| Crystal | Space group | System | Theory | Remark | Calculated energy band gap [eV] | observed |
|---|---|---|---|---|---|---|
| CePO4 | P21/c | - | r2SCAN0 | - | 6.00 | - |
| tellurantimony (Sb2Te3) | - | r2SCAN+rVV10 optimized structure | r2SCANh | - | 0.57 | band gap = 0.3 eV (tetradymite, 298 K) |
| kesterite-type Cu2GeSe4Zn | - | - | MS2 | - | 0.24 | band gap = 1.38 eV (powder, diffuse reflectance) |
| La2O6S | C2/c | - | HSE06+D3 | - | 6.87 | band gap = 5.3 eV (monoclinic) |
| BiO9SmW2 | Pnma | based on the r2SCAN crystal structure | CAM-B3LYP | 4f levels left out | 7.34 | - |
| AgBiP2S6 | P-1 | - | r2SCAN+D3 | - | 1.38 | band gap = 1.7 eV (powder, 295 K, diffuse reflectance) |
| MnPS3 | C2/m | - | PBE0 | - | 3.92 | band gap = 2.94 eV (layered MPS3 structure, 5 K, optical) |
| marcasite-type As2Os | - | based on the r2SCAN crystal structure | G0W0 from r2SCAN, plus r2SCAN's shift by spin-orbit coupling | - | 0.95 | band gap = 0.9 eV (powder, 300 K, optical reflectance) |